{"formula": "rutile tin dioxide", "sg": "P4₂/mnm", "case": "-1.5% isotropic strain within the (001) plane", "expt.": "unstrained SnO2 (P42/mnm): volume = 11.91 Å³/atom (diffraction)", "xc": "rigid-ion Morse (force field)", "cell volume per atom [Å³/atom]": 11.7}
{"formula": "AuCu3-type ScIn3", "sg": "Pm-3m", "expt.": "volume = 22.18 Å³/atom (diffraction)", "xc": "DFT-PBEsol", "cell volume per atom [Å³/atom]": 22.1}
{"formula": "D022 titanium trialuminide", "xc": "DFT-PBEsol", "cell volume per atom [Å³/atom]": 15.6}
{"formula": "hcp silver", "sg": "P6₃/mmc", "case": "ε_[1-100] = +2%, uniaxial", "expt.": "unstrained Ag (P63/mmc): volume = 17.81 Å³/atom (diffraction)", "xc": "DFT-PBEsol", "cell volume per atom [Å³/atom]": 16.8}
{"formula": "rock-salt barium selenide", "expt.": "volume = 35.94 Å³/atom (diffraction)", "xc": "DFT-PBEsol", "cell volume per atom [Å³/atom]": 35.4}
{"formula": "BAlN₂", "sg": "P3m1", "xc": "DFT-PBE", "cell volume per atom [Å³/atom]": 8.3}
{"formula": "Al₅MoTi₂", "sg": "P4/mmm", "xc": "RPBE", "cell volume per atom [Å³/atom]": 16.0}
{"formula": "alpha-beryllium sulfate", "case": "-2% isotropic strain within the (001) plane", "expt.": "unstrained BeSO4 (I-4): volume = 11.59 Å³/atom (diffraction)", "xc": "SevenNet-l3i5 (machine-learned potential)", "cell volume per atom [Å³/atom]": 12.1}
{"formula": "AuPd2Sn", "sg": "P-6m2", "xc": "MACE-MPA-0 (machine-learned potential)", "cell volume per atom [Å³/atom]": 18.5}
{"formula": "zinc-blende gallium phosphide", "case": "-0.75% isotropic strain within the (001) plane", "expt.": "unstrained GaP (F-43m): volume = 20.24 Å³/atom (diffraction)", "xc": "DFT (r2SCAN)", "cell volume per atom [Å³/atom]": 20.4}
{"formula": "LiCa", "sg": "P4/mmm", "xc": "PET-OMAD-S (machine-learned potential)", "cell volume per atom [Å³/atom]": 30.5}
{"formula": "NiSi₃P₄", "sg": "I-42m", "expt.": "volume = 17.22 Å³/atom (diffraction)", "xc": "SevenNet-0 (machine-learned potential)", "cell volume per atom [Å³/atom]": 17.7}
{"formula": "ZnHgAs", "sg": "F-43m", "xc": "AM05", "cell volume per atom [Å³/atom]": 21.9}
{"formula": "B2 ruthenium aluminide", "case": "+1.6% isotropic strain within the (001) plane", "expt.": "unstrained RuAl (Pm-3m): volume = 13.39 Å³/atom (diffraction)", "xc": "DFT-PBEsol", "cell volume per atom [Å³/atom]": 13.4}
{"formula": "AlIn₂Sb₃", "sg": "I-4m2", "xc": "DFT-PBEsol", "cell volume per atom [Å³/atom]": 32.8}
{"formula": "B1 potassium bromide", "case": "at 6 GPa", "expt.": "KBr (Fm-3m) at ambient pressure: volume = 35.94 Å³/atom (diffraction)", "xc": "DFT-PBE", "cell volume per atom [Å³/atom]": 29.4}